Computed values

Q: What does r²SCAN give for Au₃Ag₂ (C2/m) ((001) biaxial strain, ε = +1.2%)?
A: The computed energy gap is 0.00 eV.

Task: estimate the HISS result for HfSnS₃Se (Cm) (fixed HfPtS₃Se cell).
Answer: computed min. direct gap 2.194 eV

Q: What does r²SCAN give for TaNi3 (Fmmm)?
A: The volume per atom is 12.0 Å^3/atom.
As measured, TaNi3 (Pmmn) has a volume of 12.22 Å³/atom (diffraction).

Task: estimate the rMS-RPBEl result for Ti3MoC3N (R3m).
Answer: near-Fermi-level density of states (DOS, window half-width ≈ 0.2 eV) 0.370 states/eV per atom

Task: estimate the r²SCAN result for Hf₂Zr₃NbN₆ (P6̄m2).
Answer: near-Fermi-level density of states (DOS, window half-width ≈ 0.4 eV) 0.282 states/eV per atom

Q: What does HSE give for Al₆P₅As (C222) ([010] axis strained uniaxially by +1.6%)?
A: The computed min. direct gap is 2.171 eV.

Q: What does WC give for CrVCoSi (F-43m) (remark: doubtful: it includes the strain energy of another functional's geometry)?
A: The formation energy from the elements is -0.40 eV/atom.

Task: estimate the r²SCAN result for B-V2O5 (C2/c) (+3% biaxial strain in the (010) plane) (remark: without LO-TO splitting).
Answer: ω_max(Γ) 958 cm^-1
Measurements on unstrained V2O5 (layered V2O5 (PDF 41-1426), Pmmn) find a highest zone-centre phonon of 996 cm⁻¹ (powder, operando Raman spectroscopy).

Task: estimate the HSE result for NbO-type tungsten mononitride ((001) biaxial strain, ε = +2%).
Answer: volume per atom 11.7 Å^3/atom
When unstrained WN (P-6m2) is measured, the volume is 10.23 Å³/atom (diffraction).

Q: What does GGA-PBEsol give for Au₃CuAg₂ (C2/m) ([010] axis strained uniaxially by +1.5%) (remark: without LO-TO splitting)?
A: The ω_max(Γ) is 180 cm^-1.

Q: What does r²SCAN+D3(BJ)-ATM+SOC give for Hf₂TiSe₄Te₂ (P3m1)?
A: The formation energy from the elements is -1.29 eV/atom.

Task: estimate the PBEsol+DMFT result for MnSn₂ (manganese distannide) (I4/mcm).
Answer: maximum dynamically screened moment of a d shell in the paramagnetic state 3.030 μ_B and max. d-shell μ_inst 3.307 μ_B

Q: What does MS0 give for Heusler NbRu₂Al ((001) biaxial strain, ε = +1%)?
A: The near-Fermi-level density of states (DOS, window half-width ≈ 0.2 eV) is 0.033 states/eV per atom, the total energy per atom referenced to zero strain is 4.176 meV/atom and the average in-plane stress (tensile positive) is 4.846 GPa.

Task: estimate the r²SCAN result for Ca4Cu4SbAs3 (I4mm).
Answer: lowest zone-centre optic mode frequency (negative when imaginary) 66.42 cm^-1

Task: estimate the r²SCAN result for V2AgPd5 (I4/mmm) (remark: not the ground state).
Answer: volume per atom 15.0 Å^3/atom

Task: estimate the r²SCAN result for Ga3B4As7 (R3m).
Answer: a 3.647 Å, lattice parameter c 63.52 Å, density 5.290 g/cm³ and average nearest-neighbor distance ⟨d_NN⟩ 2.164 Å

Task: estimate the r²SCAN result for Y₂SnMoO₈ (I4̄) (remark: doubtful).
Answer: electron effective mass 3.58 mₑ

Task: estimate the PET-MAD-S 1.6 (machine-learned potential) result for CuHg₂AlS₄ (I4̄).
Answer: elastic modulus C44 32.19 GPa, Poisson's ratio (Hill) 0.356, polycrystalline longitudinal elastic wave velocity v_l 4.036 km s⁻¹, v_t (polycrystal) 1.910 km s⁻¹ and θ_D from the mean sound velocity 228.8 K

Task: estimate the GGA-PBEsol result for ordered MgAs₀.₅P₃.₅ (P1) ((001) biaxial strain, ε = +1%).
Answer: total energy per atom referenced to zero strain 1.314 meV/atom and average in-plane stress (tensile positive) 1.052 GPa

Task: estimate the PET-OMAD-S (machine-learned potential) result for Lu₂Al₂GaN₅ (R3̄m).
Answer: volume per atom 10.3 Å^3/atom

Task: estimate the r²SCAN result for Sn₇S₂SeTe₄ (R3m).
Answer: formation energy from the elements -0.31 eV/atom

Q: What does GFN1-xTB (tight binding) give for Ag₂CdI₄ (silver tetraiodocadmate) (P4̄2m) (remark: without LO-TO splitting)?
A: The ω_max(Γ) is 153 cm^-1.

Q: What does N12 give for rock-salt CaO (Fm-3m) (+0.8% biaxial strain in the (111) plane) (remark: without LO-TO splitting)?
A: The ω_max(Γ) is 258 cm^-1.
Experiment gives unstrained CaO (Fm-3m) a highest zone-centre phonon of 311 cm⁻¹.

Task: estimate the GGA-PBEsol result for TiNbO₄ (I4̄m2).
Answer: lowest zone-centre optic mode frequency (negative when imaginary) 126.5 cm^-1

Q: What does r²SCAN give for Ba2SrCaO4 (P2/m) (+5.4% shear strain between [100] and [010]) (remark: without LO-TO splitting)?
A: The ω_max(Γ) is 441 cm^-1.

Q: What does rVV10 give for Hf₂SnS₄TeSe (Cm)?
A: The near-Fermi-level density of states (DOS, window half-width ≈ 0.4 eV) is 0.218 states/eV per atom, the maximum zone-centre phonon frequency ω_max of the modelled cell is 303.9 cm^-1 and the mixing energy relative to Hf₂SnS₄Se₂ and Hf₂SnS₄Te₂ in the Cm structure is -8.486 meV/atom.

Task: estimate the GGA-PBEsol result for BaNiCu₂ (R3m).
Answer: volume per atom 19.9 Å^3/atom

Q: What does SCAN give for MgTl₂SiSe₄ (I4̄2m) ((001) biaxial strain, ε = -1%)?
A: The total energy per atom referenced to zero strain is 1.131 meV/atom and the average in-plane stress (tensile positive) is -0.628 GPa.

Q: What does DFT-LDA give for Ba₃SSe₂ (P3̄m1)?
A: The computed min. direct gap is 2.035 eV.

Task: estimate the GGA-PBEsol result for Cd2Hg3SSe4 (R3m).
Answer: volume per atom 27.8 Å^3/atom

Q: What does MACE-MPA-0 (machine-learned potential) give for Mg₃Y₄Al (P4/mmm)?
A: The elastic modulus C44 is 45.64 GPa, the Poisson's ratio (Hill) is 0.245, the polycrystalline longitudinal elastic wave velocity v_l is 4.828 km s⁻¹, the v_t (polycrystal) is 2.805 km s⁻¹ and the θ_D from the mean sound velocity is 310.8 K.

Q: What does r²SCAN give for ordered ScTe₀.₅Se₁.₅ (P1) ((010) biaxial strain, ε = -3%) (remark: without LO-TO splitting)?
A: The ω_max(Γ) is 292 cm^-1.